Computed values

Measurements on SbOF (Pnma) find a volume of 16.62 Å³/atom (diffraction). Calculations on antimony(III) oxyfluoride (SbOF) (P2₁/m) with r2SCAN+rVV10 yield a volume of 16.9 Å³/atom.
With r2SCAN shifted to the HSE06 gap, we obtain for NaTl₂F₇ (sodium thallium fluoride) (R3̄m) a direct absorption edge (α = 1 μm⁻¹) of 4.15 eV, a computed onset energy in excess of the band gap E_g of 0.55 eV, a direct absorption edge (α = 10 μm⁻¹) of 4.75 eV, a direct absorption coefficient at 589 nm of 0.00 per μm and an ideal PCE at 0.5 μm absorber thickness (direct transitions only) of 0.0 %.
Calculations on LaAu₂Al₄Si (lanthanum gold aluminum silicide) (P4/nmm) with r²SCAN yield an unscreened Drude ħω_p of 4.08 eV, a minimum unscreened plasma energy over polarizations of 3.11 eV, a lowest plasmon energy ħω_pl of 14.68 eV, an opaque-surface solar absorptance α_sol of 45 %, a visible light transmission (VLT) through a 10 nm film of 24 % and a hyperbolic bandwidth of 0.00 eV.
With r2SCAN+U, we obtain for Ba2Nd2Fe4O11 (Cmmm) (remark: 4f levels left out; 4f moments left out) a ∂E_g/∂p of -7.3 meV/GPa, a computed change in band gap per unit volumetric strain of 1.15 eV, a normalized volume derivative of the magnetic moment, (V/M)(dM/dV) of 0.14 and a bulk modulus of elasticity of 159 GPa.
Calculations on C18H16CdN14O2 (P-1) with r2SCAN+rVV10 shifted to the HSE06 gap yield a RI at 589 nm (vibration direction 37° from a) of 1.58, a n (λ = 589 nm, E at 45° to b) of 1.92 and a refractive index n for 589 nm light polarised in a different direction, also at 45° to [010] of 2.18.
Calculations on niobium disulfide (NbS₂) (P1) with r2SCAN+rVV10 yield a per-atom electron population of the occupied Nb(4d) states of 4.0, a per-atom electron population of the occupied S(3p) states of 4.4 and an occupied S 3p band centre relative to E_F of -3.50 eV.
With r2SCAN+U+rVV10, we obtain for HgTiVI₆ (mercury titanium vanadium iodide) (P312) a conduction-band effective mass of 3.10 m_e.
With r²SCAN, we obtain for Cr3AsN (I4/mcm) a modulus of elasticity in shear of 97.0 GPa, a Young's modulus of elasticity of 240 GPa, a transverse contraction ratio of 0.24, a crystal density of 6.83 g/cm3, a bulk modulus of elasticity of 153 GPa and a universal anisotropy factor A_U of 0.31.
Calculations on Ba₃ZrV₂O₉ (barium zirconium vanadium oxide) (C2) with r2SCAN+U shifted to the HSE06 gap yield a static refractive index n(0) of 2.23, an ε_inf of 4.99, a n at 589 nm of 2.35, a birefringence Δn at long wavelengths of 0.039, a double refraction for 589 nm light of 0.105 and a direct absorption edge (α = 1 μm⁻¹) of 2.95 eV.
With r2SCAN+rVV10, we obtain for Cs2PdSeS (Imm2) an electron effective mass along c of 1.1 m_e, a m_e*[100] of 1.2 m_e and an electron effective mass along b of 6.0 m_e.
With r2SCAN+U+rVV10, we obtain for Hg₂CoBr₆ (mercury cobalt bromide) (C2/c) a NN Co–Br separation of 2.41 Å and a NN Hg–Br separation of 2.54 Å.
Calculations on C₁₅H₁₈BrNO₄S (P2₁) with r2SCAN+rVV10 yield an energy separation between the two highest valence bands of 0.15 eV.
With r2SCAN shifted to the HSE06 gap + spin-orbit coupling, we obtain for Rb₂UO₂Cl₄ (C2/m) a refractive index at 589 nm at 42° to the c axis of 1.73, a RI at 589 nm (vibration direction 31° from a) of 1.75 and a refractive index along the b axis at 589 nm of 1.77.
With r²SCAN, we obtain for intermetallic MnAl₂ (Pnma) a NN Mn–Al separation of 2.60 Å.
Calculations on intermetallic Co₄NiRhIr₂ (P4/mmm) with r²SCAN yield a NN Co–Ir separation of 2.56 Å, a NN Co–Ni separation of 2.56 Å and a NN Co–Rh separation of 2.61 Å.
With r²SCAN, we obtain for intermetallic TaMo₆ (R3̄) an intraband plasma frequency of 7.23 eV, a root-mean-square Fermi velocity of 8.13 ×10⁵ m/s, a ρ_0 × λ of 8.08 ×10⁻¹⁶ Ω m², a minimum plasma frequency of 7.13 eV, a maximum plasma frequency of 7.42 eV and a product of resistivity and electron mean free path along the most favourable axis of 7.41 ×10⁻¹⁶ Ω m².
With r²SCAN, we obtain for HfNbO₄ (hafnium niobium oxide) (P2₁/c) a C44 of 127 GPa, a C55 of 70.1 GPa, a C66 of 173 GPa, a C15 of 26.2 GPa, a C25 of -12.0 GPa and a C35 of 4.9 GPa.
With r²SCAN, we obtain for LiTlOs2O8 (C2/m) a modulus of the Os atomic spin moment with SO coupling of 0.29 Bohr magnetons and a total spin moment M_spin with spin–orbit coupling (SOC) of 1.96 μB per formula unit.
With r²SCAN, we obtain for Fr2GeB4O9 (C2) a NN B–O separation of 1.36 Å, a NN Ge–O separation of 1.74 Å and a NN Fr–O separation of 3.11 Å.
With r2SCAN+rVV10, we obtain for CeErSe₃ (cerium erbium selenide) (Cmcm) a conduction-band effective mass of 0.57 m_e.
With r2SCAN+U, we obtain for CsV₃O(PO₄)(P₂O₇)₂ (Cm) a DOS effective mass m_d* of the conduction band of 3.1 m_e, an effective density of states in the conduction band at 300 K of 1.4e+20 cm^-3, a gap to the next-higher conduction band in the same spin channel of 0.02 eV, an exchange splitting between the conduction band minima of the two spin channels of 0.88 eV, a hole mass of 5.2 m_e and a hole density-of-states effective mass of 4.2 m_e.
Calculations on PdZrF₆ (palladium zirconium fluoride) (P3̄1c) with r²SCAN yield a formation energy of -3.01 eV/atom.
With GW (G₀W₀@r2SCAN), we obtain for Ba₂MgC₆O₆N₆ (R3̄) a computed bandgap of 6.83 eV.
With r2SCAN + spin-orbit coupling, we obtain for Li₄RuIrO₆ (lithium ruthenium iridium oxide) (C2) a local orbital moment on Ru with [1 0 0.03] as the spin quantisation axis of 0.084 Bohr magnetons, a local orbital moment on Ir with [1 0 0.03] as the spin quantisation axis of 0.075 Bohr magnetons, a Ru orbital moment for magnetization along the b axis of 0.084 Bohr magnetons and an Ir orbital moment for magnetization along the b axis of 0.078 Bohr magnetons.
Calculations on intermetallic LaMg₈Al₄ (I4/mmm) with r²SCAN yield a real part of the dielectric function at 633 nm of -23 and an imaginary part of the dielectric constant at a wavelength of 633 nm of 28.
Calculations on intermetallic ScNi₃Cu₂ (P6/mmm) with r²SCAN yield an imaginary part of the interband dielectric function at 3 eV of 14 and an imaginary part of the interband dielectric function at 5 eV of 6.6.
With r²SCAN, we obtain for intermetallic La₂PdCu₂ (C2/m) a reflectance at a wavelength of 450 nm of 42 %, a reflectance at a wavelength of 550 nm of 47 %, a reflectance at a wavelength of 633 nm of 58 % and a reflectance at a wavelength of 650 nm of 61 %.
Calculations on Na3RhF7 (Cm) with r²SCAN yield a computed smallest direct gap of 0.57 eV.
With r2SCAN+U, we obtain for Fe₄O₅F₃ (Pc) a splitting between the top valence band and the next same-spin band of 0.00 eV.
With r²SCAN, we obtain for Hf2CoP (P21/m) a volume of 16.0 Å³/atom.
With r2SCAN+rVV10, we obtain for YBiSe₃ (yttrium bismuth selenide) (P2₁/m) a C11 of 57.1 GPa, a C12 of 21.7 GPa, a C13 of 22.3 GPa, a C22 of 82.9 GPa, a C23 of 22.2 GPa and a C33 of 57.4 GPa.
With r2SCAN + spin-orbit coupling, we obtain for yttrium thiophosphate (YPS₄) (C2/m) a hole-band spin splitting of 0.00 meV, a valence-band spin-splitting coefficient α of 0.00 eV Å, a spin splitting of the conduction band of 0.00 meV and a linear spin-splitting coefficient of the conduction band of 0.00 eV Å.